Formula, Space group, System, Theory, Result, expt.
Rb2GeS3, C2/m, -, DFT (r2SCAN), volume 31.0 Å³/atom, "volume = 30.40 Å³/atom (296 K, diffraction)"
matlockite (PbClF), -, -, r2SCAN+rVV10, magnetic moment 0.00 μB/atom, -
calcite LuBO3, -, temperature: 300, Boltzmann equation in r2SCAN, "mean lattice thermal conductivity in r2SCAN at 300 K 8.8 W/(m K); lattice thermal conductivity in its worst direction at 300 K by the Boltzmann equation in r2SCAN 8.55 W/(m K); ratio of the best direction's lattice thermal conductivity to the worst's at 300 K by the Boltzmann equation in r2SCAN 1.10; mean width of the phonons, as a share of their frequency, at 300 K by the Boltzmann equation in r2SCAN 1.7 %; share of the lattice thermal conductivity that is tunnelling between modes at 300 K by the Boltzmann equation in r2SCAN 3 %", -
ZnFe7O8, P2/c, -, r2SCAN+U, volume 10.2 Å³/atom, -
KBa2SbO, P4/mmm, -, "PET-OMAD, Reuss's bound at 300 K (on a structure that the potential relaxed and DFT didn't)", Reuss bulk modulus at 300 K by a learned potential 15 GPa, -
CsGa7, R-3m, -, DFT (r2SCAN), magnetic moment 0.00 μB/atom, -
LiGa2VN4, I-42m, -, DFT (PBEsol), volume 11.1 Å³/atom, -
NaBePdBr5, Pm, -, hybrid DFT (HSE06), theoretical least direct gap 2.47 eV, -